First-principles data

hybrid DFT (HSE06) predicts that Rb2KCu3AsP in R3m has an average volume per atom of 26.6 Å³ per atom. PET-OMat-S (machine-learned potential) predicts that MnRuIrGe in F-43m has an average volume per atom of 13.9 Å³ per atom. SevenNet-l3i5 (machine-learned potential) predicts that chalcopyrite ZnSiAs2 has an average volume per atom of 22.3 Å³ per atom. DFT (PBEsol) predicts that Hf3Ti3CoSb2 in P-62m has an average volume per atom of 18.5 Å³ per atom. DFT (PBEsol) predicts that KMnF6 in R-3m has an average volume per atom of 13.9 Å³ per atom. rVV10 gives AsSeCl in P3m1 an average volume per atom of 24.7 Å³ per atom. PET-MAD-S 1.6 (machine-learned potential) gives Mg3Sc4Hf in P4/mmm an average volume per atom of 23.6 Å³ per atom. r2SCAN+D3(BJ) gives CaSe2O5 in C2/c an average volume per atom of 15.5 Å³ per atom. Measurements on CaSe2O5 (Pbca) find a volume of 14.98 Å³/atom (diffraction). EAM (force field) predicts that MoW3Pt4 in Fmm2 has an average volume per atom of 16.6 Å³ per atom. PET-OMat-S (machine-learned potential) predicts that CaLaNiCu in Amm2 has an average volume per atom of 23.3 Å³ per atom. DFT (PBEsol) gives ZrTi3W2Si4 in Amm2 an average volume per atom of 15.0 Å³ per atom. MACE-MPA-0 (machine-learned potential) gives θ-Al2O3 in C2/m an average volume per atom of 9.7 Å³ per atom. Experiment gives it a volume of 9.37 Å³/atom (diffraction). SevenNet-0 (machine-learned potential) predicts that AcCdAsO in P4/nmm has an average volume per atom of 22.3 Å³ per atom. r2SCAN+rVV10 predicts that PbSnO3 in R-3 has an average volume per atom of 16.4 Å³ per atom. Experiment gives PbSnO3 (Fd-3m) a volume of 15.39 Å³/atom (diffraction). AM05 gives MgZnTe2 in Pmn2_1 an average volume per atom of 30.9 Å³ per atom. PET-OMAD-S (machine-learned potential) predicts that Cd3HgSeTe3 in Cm has an average volume per atom of 32.8 Å³ per atom. PET-MAD-S 1.6 (machine-learned potential) predicts that Cs2K2Zn4Sb3P in Cm has an average volume per atom of 31.6 Å³ per atom. HISS gives V12AlSn3 in Fm-3 an average volume per atom of 14.4 Å³ per atom. PET-OMat-S+D3(BJ) (machine-learned potential) gives SrCa3SiGe in Pm an average volume per atom of 28.0 Å³ per atom. DFT (PBEsol) gives Ca2AuGa in P4/mmm an average volume per atom of 23.2 Å³ per atom. DFT (r2SCAN) predicts that MgCuAs in P6_3mc has an average volume per atom of 16.3 Å³ per atom. In experiments on MgCuAs (P4/nmm), the volume is 16.31 Å³/atom (diffraction). r2SCAN+rVV10 predicts that NiCuAl2 in R3m has an average volume per atom of 13.0 Å³ per atom. DFT (PBEsol) gives KAcCl4 in Fd-3m an average volume per atom of 30.3 Å³ per atom. SevenNet-l3i5 (machine-learned potential) gives Y2NiSi2 in C2/m an average volume per atom of 19.0 Å³ per atom. PET-OMat-S+D3(BJ) (machine-learned potential) gives CdZn4SeTe4 in R3m an average volume per atom of 28.3 Å³ per atom. PET-OMAD-S (machine-learned potential) gives Mg2SSe in Pmmn an average volume per atom of 18.8 Å³ per atom. hybrid DFT (HSE06) gives Ag2SeO4 in Fddd an average volume per atom of 15.3 Å³ per atom. When Ag2SeO4 (Fddd) is measured, the volume is 14.60 Å³/atom (diffraction). BLYP gives BaAgF6 in R-3m an average volume per atom of 16.1 Å³ per atom. hybrid DFT (HSE06) gives MgCdHg2S4 in I-42m an average volume per atom of 25.0 Å³ per atom. PET-OMat-S (machine-learned potential) gives Ta3Te4 in P63/m an average volume per atom of 26.4 Å³ per atom. DFT (PBEsol) gives B19 WIr in Pmma an average volume per atom of 14.7 Å³ per atom. As measured, WIr (Pmma) has a volume of 14.78 Å³/atom (diffraction). DFT (r2SCAN) gives Co5Ga4Ge in P4/mmm (remark: doubtful) an average volume per atom of 11.7 Å³ per atom.